First-principles data

| Crystal | Symmetry | System | Theory | Remark | Result | lab value |
|---|---|---|---|---|---|---|
| Mg2SiO4 | Fddd, orthorhombic | - | r2SCAN | - | bulk modulus 116 GPa | Mg2SiO4 (Pnma): bulk modulus 128.8 GPa (ultrasonic) |
| Y3NiBS7 | P63, hexagonal | - | HSE06, on the structure from r2SCAN, of the electrons alone, at long wavelengths | - | refractive index 2.577; birefringence 0.051 | - |
| LaSc3O6 | P21/c, monoclinic | non-spin-polarized | r2SCAN+rVV10 | - | energy of formation -3.86 eV per atom | - |
| Ni9Ge | R-3m, rhombohedral | (0001) surface plane | r2SCAN | - | surface energy 1.61 J/m² | - |
| LiAgAl2Te4 | Pc, monoclinic | - | r2SCAN+rVV10 | - | density 4.71 g/cm³; energy above competing phases 3 meV/atom; cohesive energy 3.40 eV/atom | - |
| Mo4CH2 | Pbam, orthorhombic | (111) surface plane | r2SCAN | - | surface energy 2.47 J/m² | - |
| Li5PS4Cl2 | Amm2 | (010) surface | r2SCAN | - | ionization potential 6.52 eV | - |
| Mg3In2N4 | Pna21, orthorhombic | non-spin-polarized | r2SCAN | - | density 4.75 g/cm³; cohesive energy 3.74 eV/atom | - |
| Ti2VGa | Cmcm, orthorhombic | - | r2SCAN | - | net moment 0.46 μB per atom | - |
| Sr3Cu2O4 | C2/m | - | r2SCAN | - | volume 16.8 Å³ per atom | - |
| FeNiB | Fmmm, orthorhombic | double counting: fixed, bands: r2scan, kelvin: 600 | r2SCAN+DMFT at 600 K with a fixed double counting, paramagnetic | - | paramagnet's gap by DMFT 0.0 eV; paramagnet's largest lasting local moment along one axis by DMFT 1.09 μB; largest instantaneous local moment along one axis by DMFT 2.01 μB | - |
| NbV3Cr4Al4 | P-3m1 | double counting: fixed, bands: r2scan, kelvin: 600 | r2SCAN+DMFT at 600 K with a fixed double counting, paramagnetic | - | paramagnet's gap by DMFT 0.0 eV; instantaneous local moment by DMFT 2.66 μB | - |
| LiGaAl2As2Se2 | Pmc21, orthorhombic | - | r2SCAN | - | shear modulus 28 GPa; Young's modulus 70 GPa | - |
| FeCoB | Fmmm, orthorhombic | (031) surface plane | PBEsol | - | work function 5.03 eV | - |
| KYP2O7 | P21/c, monoclinic | - | r2SCAN+rVV10 | - | bulk modulus 36 GPa | - |
| Lu2NiO4 | P-1, triclinic | - | r2SCAN+U | - | energy of formation -3.08 eV per atom | - |
| Ag2Zn2SiO5 | Cmcm, orthorhombic | - | r2SCAN | - | net moment 0.00 μB per atom | - |
| NaCaCd2GeBi | P21/m | - | r2SCAN | - | calculated band gap 0.00 eV | - |
| HfTiTa4Nb4Se16 | P3m1, trigonal | - | optB88-vdW | the magnetic order is undecided | largest atomic moment 0.31 μB; magnetisation 0.00 T; size of the spin polarisation at Fermi level 68 %; lead of parallel spins over the best other order 0.0 meV per magnetic atom | - |
| Cu4HgS3 | Amm2, orthorhombic | - | HSEsol | - | net moment 0.00 μB per atom | - |
| LuFeC | P42/mmc, tetragonal | - | PBEsol | - | bulk modulus 140 GPa | - |
| WCo2B | Cmcm, orthorhombic | - | a learned potential, on a structure that the potential relaxed and DFT didn't | - | volume by a learned potential, on a structure that it relaxed and DFT didn't 10.15 Å³ per atom; formation energy by a learned potential, on a structure that it relaxed and DFT didn't -0.235 eV per atom; energy above rivals by a learned potential, on a structure that it relaxed and DFT didn't 49 meV per atom | - |
| Mg2MnVO4 | P2/m, monoclinic | - | r2SCAN | - | bulk modulus 171 GPa | - |
| Y2P2Se6 | P-1, triclinic | non-spin-polarized | r2SCAN+rVV10 | - | volume 25.4 Å³ per atom | - |